[DFT-r2SCAN] trigonal In3NPAs in P3m1, No. 156: lattice parameter a = 4.004 Å, lattice constant c = 9.942 Å, mass density = 5.586 g cm⁻³, ⟨dNN⟩ = 2.385 Å
[DFT-PBEsol] monoclinic Sn4S2TeSe in Pm, No. 6: shortest Se–X distance (X in the first shell) = 2.779 Å, d_max from Se to its first coordination shell = 2.800 Å
[DFT (LDA)] rhombohedral In4S3Te3 in R3m, No. 160: average DOS within approximately ±0.2 eV of the Fermi level = 0.333 states/eV per atom
[DFT-r2SCAN] tetragonal CdO in P4_2/mnm, No. 136: G_VRH = 12.13 GPa, polycrystalline Young's modulus (Hill) = 34.83 GPa, C11 = 89.21 GPa, C12 = 82.45 GPa, C13 = 102.5 GPa
[DFT-PBE] orthorhombic GeCP2H5I3 in Amm2, No. 38: harmonic average of the effective mass of holes over crystal directions = 0.982 m0
[SCAN] CuAu-I ordered InGaAs2 in P-4m2, No. 115 (remark: doubtful: it includes the strain energy of another functional's geometry): formation energy per atom = -0.3 eV atom⁻¹
[DFT (LDA)] hexagonal Ta2CrN3 in P-62m, No. 189 (remark: doubtful: it includes the strain energy of another functional's geometry): formation energy per atom = -1.4 eV atom⁻¹
[PET-OMat-S (machine-learned potential)] trigonal Sn2GePb5 in P3m1, No. 156, +0.75% uniaxial deformation along [0001]: mean atomic volume = 39 Å^3/atom
[DFT-PBEsol] orthorhombic Ag3TaSe2Te2 in Cmm2, No. 35: harmonic average of the effective mass of holes over crystal directions = 0.455 m0, G_VRH = 11.90 GPa, polycrystalline Young's modulus (Hill) = 30.72 GPa, Poisson's ratio (Hill) = 0.291, aggregate compressional wave velocity VP = 2.512 km/s
[DFT-PBE] tetragonal Pb2SnTiO6 in P4/mmm, No. 123: lowest zone-center optical phonon frequency (negative if imaginary) = -212.2 cm⁻¹
[MACE-MPA-0+D3(BJ) (machine-learned potential)] rutile SnO2 in P42/mnm, -1% biaxial strain in the (001) plane: mean atomic volume = 12 Å^3/atom; vs experiment: unstrained SnO2 (P42/mnm): volume = 11.92 Å³/atom (diffraction)
[DFT-PBE] orthorhombic SrTaNb2O6 in Amm2, No. 38, +1.6% uniaxial deformation along [001]: average DOS within approximately ±0.2 eV of the Fermi level = 0.296 states/eV per atom
[PBE+D3(BJ)] hexagonal YNbSe4 in P-6m2, No. 187: formation energy per atom = -0.9 eV atom⁻¹
[PET-OMAD-S (machine-learned potential)] TiSiC2 in P63mc, +1.5% biaxial strain in the (0001) plane: mean atomic volume = 12 Å^3/atom
[SCAN] orthorhombic ZrTaSi in Pnma, No. 62: average DOS within approximately ±0.4 eV of the Fermi level = 0.506 states/eV per atom
[PET-OMAD-S (machine-learned potential)] anatase HfO2 in I41/amd: incompressibility = 190 GPa; vs experiment: HfO2 (PbCl2 type, Pnma): bulk modulus = 340 GPa
[PET-MAD-S 1.6 (machine-learned potential)] HfZrO4, sheet: lowest zone-center optical phonon frequency (negative if imaginary) = 61.38 cm⁻¹
[DFT-r2SCAN] SrZrO3 in Pnma: computed bandgap energy = 4.3 eV
[DFT-PBE] cubic NbNiSi in F-43m, No. 216: mean atomic volume = 15 Å^3/atom
[DFT (LDA)] rhombohedral B6N5Sb in R32, No. 155: computed bandgap energy = 0.7 eV
[r2SCAN+rVV10] romarchite (SnO): incompressibility = 46 GPa; vs experiment: bulk modulus = 35 GPa
[EAM (force field)] orthorhombic TaW in Cmme, No. 67, -0.5% equibiaxial strain in (100): mean atomic volume = 17 Å^3/atom
[r2SCAN+D3(BJ)] monoclinic As2Te3: mean atomic volume = 29 Å^3/atom; vs experiment: volume = 28.47 Å³/atom (diffraction)
[DFT-PBEsol] monoclinic Cs2PNO6 in Pm, No. 6: mean atomic volume = 22 Å^3/atom
[DFT-PBEsol] monoclinic HfZrTi2O8 in Cm, No. 8, -1% uniaxial deformation along [010] (remark: without LO-TO splitting): ω_max(Γ) = 850 cm⁻¹
[HSEsol] monoclinic Ba4FeNiO8 in Pc, No. 7: largest atomic spin magnetic moment = 2.934 μ_B
[DFT (LDA)] LiNiAl2 in Fm-3m, at 8 GPa: mean atomic volume = 11 Å^3/atom
[DFT-r2SCAN] rhombohedral Ru3Co2Ga5 in R-3m, No. 166, +3% biaxial strain in (0001), no Poisson relaxation (remark: doubtful): average DOS within approximately ±0.2 eV of the Fermi level = 0.550 states/eV per atom
[DFT-PBE] orthorhombic AgSe in Pnma, No. 62: harmonic average of the effective mass of holes over crystal directions = 1.427 m0
[SevenNet-0 (machine-learned potential)] orthorhombic IrAgCuIn in Pmmm, No. 47: mean atomic volume = 16 Å^3/atom
[PET-OMat-S (machine-learned potential)] orthorhombic TiVO4 in Pmn2_1, No. 31, +6.75% [001]/[100] shear strain: E_strain = 10.98 meV per atom, shear stress = 3.088 GPa
[MACE-MPA-0 (machine-learned potential)] tetragonal LaC2 in I4/mmm, No. 139, +0.8% uniaxial deformation along [001]: lowest zone-center optical phonon frequency (negative if imaginary) = 258.4 cm⁻¹